Crystal & Symmetry & System & Method & Remark & Result & observed \\
\hline
cubic AuCu$_{3}$N & Pm-3m, cubic & - & TM & - & formation energy 0.20 eV atom⁻¹ & - \\
tetragonal Au$_{6}$ScZr & P4/mmm, tetragonal & - & r²SCAN+SOC & - & formation energy -0.40 eV atom⁻¹ & - \\
rhombohedral BaIr$_{2}$Ru & R3m, rhombohedral & - & r²SCAN+rVV10 & - & average volume per atom 23.7 Å^3/atom & - \\
monoclinic C$_{5}$Nb$_{6}$ & - & - & PET-OMAD-S (machine-learned potential) & - & average volume per atom 12.0 Å^3/atom & volume = 12.00 Å³/atom (diffraction) \\
orthorhombic Ge$_{2}$HfNbTa$_{2}$ & Cmcm, orthorhombic & at p = 10 GPa & BEEF-vdW & - & density of states within about 0.4 eV of the Fermi energy 0.464 states/eV per atom & - \\
trigonal Al$_{2}$Ga$_{2}$N$_{3}$P & P3m1, trigonal & biaxial ε$_{∥}$ = +0.8%, (0001) plane & HSE06 hybrid DFT & - & density of states within about 0.2 eV of the Fermi energy 0.018 states/eV per atom; strain energy per atom 1.652 meV atom⁻¹; mean in-plane stress (negative in compression) 2.610 GPa & - \\
monoclinic Mg$_{3}$N$_{4}$SnSr & Cm, monoclinic & biaxial ε$_{∥}$ = +0.75%, (001) plane & rMS-RPBEl & - & average volume per atom 14.7 Å^3/atom & - \\
orthorhombic AgAsO$_{4}$Sr & Cmcm, orthorhombic & in the CaAgAsO$_{4}$ lattice & HSE06 hybrid DFT & without LO-TO splitting & highest Γ-point phonon frequency 899 1/cm & - \\
KLiBe2Sb2 & P-3m1 & - & DFT (PBEsol) & - & elastic Debye temperature θ$_{D}$ 293.8 K & - \\
tetragonal AlHf$_{2}$Zr & P4/mmm, tetragonal & - & MACE-MPA-0 (machine-learned potential) & - & isotropic shear modulus μ (Hill approximation) 54.03 GPa; VRH Young's modulus 141.8 GPa; C11 164.2 GPa; C12 106.8 GPa; C13 108.5 GPa; C33 159.6 GPa & - \\
HfIrCu & Cmcm & -1.5% biaxial strain in the (010) plane & PET-MAD-S 1.6 (machine-learned potential) & without LO-TO splitting & highest Γ-point phonon frequency 249 1/cm & - \\
ZrPdLi & Fmm2 & - & r2SCAN meta-GGA & - & mass density 6.600 g cm⁻³; average nearest-neighbour interatomic distance 2.718 Å; average distance d$_{avg}$ from Li to the 10 nearest atoms 2.854 Å & - \\
orthorhombic Mo$_{2}$Nb$_{6}$Pt$_{3}$W & Immm, orthorhombic & - & DFT (PBEsol) & - & mass density 12.81 g cm⁻³; average nearest-neighbour interatomic distance 2.739 Å; unit-cell parameter a 4.519 Å; lattice constant b 6.399 Å; lattice parameter c 13.62 Å & - \\
rhombohedral Ba$_{3}$S$_{4}$Sr & R-3m, rhombohedral & - & DFT-LDA & without LO-TO splitting & highest Γ-point phonon frequency 260 1/cm & - \\
tetragonal Bi$_{2}$S$_{2}$Te & I4/mmm, tetragonal & - & SevenNet-0 (machine-learned potential) & - & average volume per atom 27.4 Å^3/atom & - \\
InB3AsSb3 & P3m1 & - & vdW-DF-C09 & - & density of states within about 0.2 eV of the Fermi energy 0.265 states/eV per atom & - \\
Cd2Hg2SeS2Te & Pm & +2% uniaxial strain along [010], other dimensions held & r2SCAN meta-GGA & doubtful: the gap is so narrow that the bands may be crossed or inverted & calculated VBM–CBM gap 0.14 eV & - \\
trigonal Hg$_{3}$SSe$_{2}$ & P3m1, trigonal & -0.8% strain applied along the [11-20] axis & PBE0 & - & strain energy per atom 0.366 meV atom⁻¹; longitudinal stress in uniaxial tension (+) or compression (−) -0.490 GPa & - \\
Hf3FeCo2Pt6 & C2/m & - & HSE06 hybrid DFT & doubtful & ΔE$_{mix}$ vs. P4/mmm HfCoPt$_{2}$ and P4/mmm HfFePt$_{2}$ 3.206 meV atom⁻¹ & - \\
rhombohedral Hg$_{7}$Se$_{4}$Te$_{3}$ & R3m, rhombohedral & - & SCAN+rVV10 & doubtful & density of states within about 0.4 eV of the Fermi energy 0.439 states/eV per atom & - \\
cubic GeN$_{8}$Si$_{5}$ & F-43m, cubic & - & RS-DDH & - & calculated min. direct gap 5.242 eV & - \\
monoclinic NaRbS$_{4}$Sb$_{2}$ & C2, monoclinic & - & r2SCAN meta-GGA & - & ⟨d⟩ from the Na site to its 6 NNs 3.183 Å & - \\
hexagonal C$_{3}$Sn$_{2}$Ti & P6$_{3}$mc, hexagonal & - & DFT (PBEsol) & - & orientationally averaged effective hole mass (harmonic average) 0.496 m₀; isotropic shear modulus μ (Hill approximation) 67.06 GPa; VRH Young's modulus 174.3 GPa; C11 265.4 GPa; C12 108.2 GPa & - \\
rhombohedral AsGa$_{6}$NP$_{4}$ & R3, rhombohedral & - & HSE06 hybrid DFT & - & orientationally averaged effective hole mass (harmonic average) 0.357 m₀ & - \\